Benchmark for AuCu3-type UIn3

Band gap. Calculations give 0.00 eV with DFT-PBEsol, 0.00 eV with DFT (LDA), 0.00 eV with PBEsol+SOC, 0.00 eV with mBEEF, 0.00 eV with DFT (r2SCAN) and 0.00 eV with hybrid DFT (HSE06). Experiment gives 0 eV (AuCu3 type, a metal, no gap).

Debye temperature. Calculations give 167.8 K with SevenNet-0 (machine-learned potential), 249.5 K with DFT-PBEsol and 240 K with DFT (r2SCAN). Experiment gives 174 K (AuCu3 type, powder, 0 K, calorimetric, approximate, not corrected for antiferromagnetic contribution, low-temperature specific heat).

Lattice constant a. Calculations give 4.558 Å with DFT-PBEsol. In the lab it is 4.606 Å (AuCu3 type), 4.601 Å (Cu3Au type, polycrystal, 298 K, X-ray diffraction) and 4.61 Å (AuCu3 type, given as U-U distance).

Formation energy. Calculations give -0.309 eV/atom with DFT (r2SCAN). Measurements give -63.7 kJ/mol, or -0.165 eV/atom (formation enthalpy, AuCu3 type, 298 K, dynamic differential calorimetry).

Volume. Calculations give 24.82 Å³/atom with DFT (r2SCAN), 23.67 Å³/atom with DFT-PBEsol and 25.09 Å³/atom with SevenNet-0 (machine-learned potential). Measurements give 24.35 Å³/atom (diffraction).